| crystal | space group | method | atomic volume [Å3/atom] | measured |
|---|---|---|---|---|
| ZnGeAsP | Cc | r2SCANh | 21.1 | - |
| rhombohedral FeRhO₃ | R3c | r2SCAN+U | 10.4 | - |
| cubic Mg₆NiO₈ | Fm3̄m | HSE06 hybrid DFT | 9.6 | - |
| tetragonal MgPd₅S | P4/mmm | r2SCAN meta-GGA | 15.2 | - |
| arsenopyrite-type OsAsS | - | HSE06 hybrid DFT | 16.1 | - |
| monoclinic PrSb₃S₆ | P2₁/m | r2SCAN+rVV10 | 25.3 | - |
| Ca3Mg2Al4Si4As2 | C2/m | r2SCAN meta-GGA | 21.9 | - |
| rhombohedral Li₃MnAl₃O₈ | R3̄m | r2SCANh | 8.6 | - |
| cubic Sc₂ReRu | Fm3̄m | r2SCAN meta-GGA | 16.7 | - |
| BaFe2As2 | I4/mmm | r2SCAN meta-GGA | 21.5 | volume 20.43 Å³/atom (293 K, diffraction) |
| Hf15SiO32 | I-42m | r2SCAN meta-GGA | 11.1 | - |
| rhombohedral LiMgB₂H | R3m | DFT (PBEsol) | 9.6 | - |